Calculated properties

Crystal	Space group	System	Method	Result	expt.
monoclinic InTlF6	P21/m, monoclinic	-	r2SCAN	crystallographic density D_x 7.50 g/cm³; crystal binding energy relative to isolated atoms 3.61 eV/atom	-
cubic CaCsF3	Pm-3m, cubic	-	a learned potential, quasi-harmonic to first order, on a structure that the potential relaxed and DFT didn't	MLIP-predicted CLTE at room temperature, averaged over the three axes 15.8 ppm/°C; mean α_L (ML potential, 300–1000 K) 17.0 ppm/°C; average Grüneisen parameter at room temperature from a machine-learning potential 1.25; thermal pressure coefficient at room temperature from a machine-learning potential 2.58 MPa/K; α_a(300 K) from a machine-learned interatomic potential 15.8 ppm/°C; linear thermal expansion coefficient along the b axis at room temperature from a machine-learned potential 15.8 ppm/°C	-
cubic Ti4CO3	Pm-3m, cubic	-	r2SCAN, from the optical spectrum	Drude plasma frequency 4.57 eV	-
monoclinic TaZrLaSrO4N2	Pc, monoclinic	-	HSE06	calculated E_g (direct) 2.44 eV; calculated E_g (with SOC) 2.33 eV; crystallographic density D_x 7.28 g/cm³; signed distance to the hull of all other phases (positive above) 18 meV per atom	-
2H-WSe2	-	-	Boltzmann equation in r2SCAN+rVV10	relative coherence contribution to the lattice thermal conductivity at room temperature (BTE, r2SCAN) 0.08 %; ratio of maximum to minimum directional lattice thermal conductivity at room temperature from the Boltzmann transport equation with the r2SCAN functional 21.11; lattice contribution to the thermal conductivity along the least conducting axis at room temperature, calculated by solving the BTE with the r²SCAN functional 2.72 W m⁻¹ K⁻¹; mean relative phonon linewidth at room temperature (BTE, r2SCAN) 0.21 %; direction-averaged lattice thermal conductivity κ_L at room temperature from dispersion-corrected r2SCAN 39.24 W m⁻¹ K⁻¹	thermal conductivity = 2 W/(m K) (along c, bulk)
zincblende SnSi	-	temperature: 600, bands: hse06, carriers: electrons, doping: 19	strained cells' levels (r2SCAN, without spin-orbit coupling)	electron deformation potential 3.3 eV	-
hexagonal SnMgNa2	P63/mmc, hexagonal	-	r2SCAN	E_f -0.28 eV/atom	-
tetragonal Bi2Mg5Sb8	I4122, tetragonal	-	r2SCAN+rVV10	shear modulus 14 GPa; tensile modulus 36 GPa	-
tetragonal TiMnO4	I41md, tetragonal	-	r2SCAN+U	largest atomic magnetic moment 2.56 μB; magnetization 0.00 T; energy of the lowest non-ferromagnetic order relative to the ferromagnetic state -6 meV per magnetic atom	-
rhombohedral Ca2TeBr2	R3m, rhombohedral	-	Meep, on r2SCAN with the gap of HSE06	wire-grid PER at 193 nm 38.4 dB; WGP transmission T (λ = 193 nm) 25 %	-
rhombohedral Zn3Cu2Se5	R3m, rhombohedral	-	r2SCAN	difference in %R between polarizations (λ = 633 nm) 5 points; imaginary part of the interband dielectric function averaged over 800–2500 nm 10.2; mean absorption cross section per unit volume of a small sphere in water at wavelengths from 700 to 1350 nm 23.9 μm² per μm³; mean absorption cross section per unit volume of a small sphere in water at wavelengths from 400 to 700 nm 7.2 μm² per μm³	-
monoclinic TcMoLaSrO6	Pc, monoclinic	-	r2SCAN+U	bulk modulus 179 GPa	-
K2Sn2O3	C2/m	-	r2SCAN+rVV10	average volume per atom 20.4 Å³ per atom	K2Sn2O3 (R-3m): volume = 21.28 Å³/atom (diffraction)
InGa3O6	R-3	-	r2SCAN	crystallographic density D_x 6.72 g/cm³; signed distance to the hull of all other phases (positive above) 47 meV per atom; crystal binding energy relative to isolated atoms 4.78 eV/atom	-
tetragonal SnLaS	P4/nmm, tetragonal	-	r2SCAN+rVV10	net magnetic moment μ 0.00 μ_B/atom	-
monoclinic SnCs2GeTe4	P21/c, monoclinic	-	r2SCAN+rVV10	crystallographic density D_x 4.82 g/cm³; signed distance to the hull of all other phases (positive above) 29 meV per atom; crystal binding energy relative to isolated atoms 3.05 eV/atom	-